First-principles data

IrMo<sub>2</sub>Ni (#25); optB86b-vdW; density of states N(E) averaged over approximately E<sub>F</sub> ± 0.2 eV 0.765 states/eV per atom; average band velocity magnitude at E<sub>F</sub> 3.925 10⁵ m/s
ordered SiS<sub>0.5</sub>Se<sub>1.5</sub> (#8); r²SCAN+rVV10; effective mass of electrons 0.75 m0
ZnAs<sub>2</sub> (zinc diarsenide) (#164), on the lattice of HgAs2; DFT (LDA); density of states N(E) averaged over approximately E<sub>F</sub> ± 0.2 eV 0.337 states/eV per atom; average band velocity magnitude at E<sub>F</sub> 8.377 10⁵ m/s
BiNaSe<sub>2</sub> (#166); DFT-r2SCAN (remark: without LO-TO splitting); maximum zone-center phonon frequency (no LO-TO splitting) 169 cm⁻¹
GeTe<sub>2</sub> (germanium ditelluride) (#139); r²SCAN+rVV10 (remark: doubtful); density of states N(E) averaged over approximately E<sub>F</sub> ± 0.2 eV 0.388 states/eV per atom
wurtzite indium antimonide, -1.5% biaxial strain in the (0001) plane; PET-OMAD-S (machine-learned potential); energy relative to the unstrained structure 4.004 meV/atom; half-trace of the in-plane stress tensor (compression negative) -1.256 GPa
F<sub>3</sub>OW (#63), +2.4% biaxial strain in the (100) plane; rVV10 (remark: without LO-TO splitting); maximum zone-center phonon frequency (no LO-TO splitting) 733 cm⁻¹
CIN (#160); rVV10; volume per atom 25 A^3/atom
CuInSn (#216); r²SCAN-L; formation energy per atom 0.0 eV/atom
CoPt (#129); SevenNet-0 (machine-learned potential); lowest optical phonon frequency at Γ (imaginary shown as negative) 30.06 cm⁻¹
Fe<sub>2</sub>TaZr (#123); DFT-PBEsol; volume per atom 15 A^3/atom
Ir<sub>3</sub>Mg (#44); SCAN; density of states N(E) averaged over approximately E<sub>F</sub> ± 0.2 eV 0.406 states/eV per atom; average band velocity magnitude at E<sub>F</sub> 6.031 10⁵ m/s
AgRuTi<sub>4</sub> (#123); DFT (LDA); volume per atom 15 A^3/atom
Heusler MnCo2Sb (Fm-3m); DFT-PBEsol; magnetization M 1.5 μB per atom
CdHg4STe4 (Imm2); PET-OMat-S (machine-learned potential); volume per atom 35 A^3/atom
Ba<sub>2</sub>MnO<sub>6</sub>Te (#225); DFT-HSE06 (remark: not the ground state); volume per atom 14 A^3/atom [lab value: volume = 13.82 Å³/atom (2 K, diffraction)]
pyrite-type magnesium ditelluride; DFT-r2SCAN; volume per atom 30 A^3/atom [lab value: volume = 28.89 Å³/atom (diffraction)]
F<sub>6</sub>FeMg (#148), +2.4% biaxial strain in the (0001) plane; DFT-r2SCAN; minimum first-shell coordination distance d<sub>min</sub> of Mg 1.985 Å; longest Mg–neighbour distance in the first coordination sphere 1.985 Å
CuSe (Pmmn); LAK (remark: doubtful); average band velocity magnitude at E<sub>F</sub> 5.124 10⁵ m/s
BaBi<sub>2</sub>Hf (#166), +1% biaxial strain in the (0001) plane; MS-PBEl; density of states N(E) averaged over approximately E<sub>F</sub> ± 0.2 eV 0.242 states/eV per atom; average band velocity magnitude at E<sub>F</sub> 5.604 10⁵ m/s; energy relative to the unstrained structure 1.079 meV/atom; half-trace of the in-plane stress tensor (compression negative) 0.597 GPa
Al5Ga3O12 (P1); DFT-PBEsol (remark: doubtful: the cell isn't fully relaxed); Γ-point frequency of the computational cell's topmost phonon branch 757.1 cm⁻¹; E<sub>mix</sub> (ref. Ga<sub>2</sub>O<sub>3</sub> and Al<sub>2</sub>O<sub>3</sub>, both Pbcn) 1.558 meV/atom
C2N2 (Pbca), at 1 GPa; HSE06+D3; volume per atom 16 A^3/atom
CoNi<sub>3</sub> (#166), +1.6% biaxial strain in the (0001) plane; HISS (remark: doubtful: it relaxed to a cell whose proportions differ from the given one's by over 8%); volume per atom 13 A^3/atom
Mo2Si3C5 (R3m); DFT-r2SCAN; unit-cell parameter a 3.100 Å; c-axis length 40.93 Å; D<sub>calc</sub> 4.917 g/cc; average nearest-neighbour interatomic distance 1.918 Å; minimum first-shell coordination distance d<sub>min</sub> of Si 1.873 Å; longest Si–neighbour distance in the first coordination sphere 1.952 Å
LuNbO4 (Cmc21); DFT-PBEsol; polycrystalline shear wave velocity 2.921 km/s; θ<sub>D</sub> from elastic constants 411.5 K
B<sub>2</sub>InSb<sub>4</sub>Sc (#121); MACE-MPA-0 (machine-learned potential) (remark: doubtful: it relaxed to a cell whose proportions differ from the given one's by over 8%); lowest optical phonon frequency at Γ (imaginary shown as negative) 51.44 cm⁻¹
TiNiSi2 (Pmn21); DFT-PBEsol; volume per atom 13 A^3/atom
Ge<sub>2</sub>Hf<sub>6</sub>Ni (#189), +0.5% uniaxial strain along [0001]; PBEsol+DMFT; calculated energy gap 0.0 eV
wurtzite gallium arsenide (#186), +2.25% shear strain between [0001] and [11-20]; bond-order (force field); lowest optical phonon frequency at Γ (imaginary shown as negative) 93.26 cm⁻¹
KAsO<sub>3</sub> (potassium metaarsenate) (#148); DFT-PBEsol; volume per atom 13 A^3/atom [lab value: KAsO3 (P21/c): volume = 17.39 Å³/atom (300 K, diffraction)]
AsLa<sub>2</sub>Pd<sub>2</sub>Si (#187), at 2 GPa; DFT-HSE06; density of states N(E) averaged over approximately E<sub>F</sub> ± 0.2 eV 0.376 states/eV per atom
akimotoite (magnesium metasilicate) (#148), +4.5% uniaxial strain along [0001]; DFT-r2SCAN; volume per atom 9 A^3/atom [lab value: unstrained MgSiO3 (R-3): volume = 8.75 Å³/atom (diffraction)]